Computed values

α′-Ga₂S₃ in Cc by r²SCAN -> mean phonon frequency ⟨ω⟩ for Ga atoms 180 cm^-1, mean phonon frequency ⟨ω⟩ for S atoms 262 cm^-1
YMoN₃ in Cmcm, at 300 K by r²SCAN -> frequency below which phonons contribute 50% of κL 82 cm^-1, frequency below which phonons contribute 90% of κL 224 cm^-1
LaVO₄ in P2₁/c by r²SCAN -> directionally averaged linear thermal expansion coefficient αL at 100 K 4.7 ppm/°C, directionally averaged linear thermal expansion coefficient αL at 200 K 7.2 ppm/°C, directionally averaged linear thermal expansion coefficient αL at 300 K 8.2 ppm/°C, directionally averaged linear thermal expansion coefficient αL at 400 K 8.7 ppm/°C, directionally averaged linear thermal expansion coefficient αL at 500 K 9.0 ppm/°C, directionally averaged linear thermal expansion coefficient αL at 700 K 9.3 ppm/°C [observed: linear thermal expansion coefficient = 9.74 10⁻⁶/K (303 to 1173 K, high-temperature powder XRD)]
SrHg₂F₈ in I422 by r²SCAN (remark: without LO-TO splitting) -> ω_max(Γ) 482 cm^-1